Calculated properties

Task: estimate the r2SCAN result for Sc₂ZrGa [Pmm2, #25].
Answer: electronic DOS in a window of about ±0.2 eV centered on the Fermi energy 0.814 states/eV per atom, mean Fermi velocity ⟨vF⟩ 2.706 10⁵ m/s, Drude plasma energy ħω_p averaged over directions 3.161 eV and directionally averaged resistivity–mean free path product 17.81 10⁻¹⁶ Ω m²

Q: What does PET-MAD-S 1.6 (machine-learned potential) give for Fr₂PBr₅ [I4mm, #107]?
A: The average volume per atom is 38.9 Å³ per atom.

Q: What does SevenNet-0 (machine-learned potential) give for Ca2PtAuP2 [P-6m2] (+3% biaxial strain in the (001) plane) (remark: without LO-TO splitting)?
A: The highest-frequency Γ mode without LO–TO splitting is 301 1/cm.

Task: estimate the r2SCAN result for MgZn₂SSe₂ [P3m1, #156].
Answer: density 5.173 g/cm3, mean distance to the closest neighbouring atom 2.611 Å, unit cell dimension a 3.739 Å, c-axis length 9.147 Å and ⟨dNN⟩ (Zn site, 6-fold coordination) 2.632 Å

Q: What does PBEsol+D3(BJ) give for NaSbSe₂ [R3̄m, #166] ((112̄0) in-plane biaxial strain of -1.5%)?
A: The strain energy is 3.178 meV per atom and the direction-averaged in-plane stress σip (positive for tension) is -1.424 GPa.

Task: estimate the PET-OMAD-S (machine-learned potential) result for Sr₂Cd₄AlInSi₂ [C2, #5] (pressure: 0.5 GPa).
Answer: average volume per atom 22.9 Å³ per atom

Q: What does OFR2 give for vacancy-ordered double perovskite Cs₂TeCl₆?
A: The calculated electronic band gap is 2.55 eV.
Experimentally, it has an optical gap of 3.15 eV (powder, 300 K, UV-vis absorption).

Task: estimate the PET-MAD-S 1.6 (machine-learned potential) result for VPd₂ [Immm, #71] (remark: without LO-TO splitting).
Answer: highest-frequency Γ mode without LO–TO splitting 231 1/cm

Task: estimate the r2SCAN result for ScBiSbInO₆ [R3, #146] (pressure: 2 GPa).
Answer: average volume per atom 14.3 Å³ per atom

Task: estimate the PET-OMAD-S (machine-learned potential) result for Ba₂SSe [R3̄m, #166].
Answer: Voigt–Reuss–Hill shear modulus 22.03 GPa, VRH Young's modulus 55.99 GPa, elastic modulus C11 68.54 GPa, elastic modulus C12 22.89 GPa, elastic modulus C13 31.00 GPa and elastic modulus C33 59.96 GPa

Task: estimate the r2SCAN+D3(BJ)-ATM+SOC result for BaLaZn₂Si₂ [P3̄m1, #164] ((0001) in-plane biaxial strain of -2%).
Answer: electronic DOS in a window of about ±0.2 eV centered on the Fermi energy 0.534 states/eV per atom, strain energy 9.864 meV per atom and direction-averaged in-plane stress σip (positive for tension) -3.391 GPa

Task: estimate the rVV10 result for AgGeSeS₂ [C2/m, #12].
Answer: average volume per atom 23.8 Å³ per atom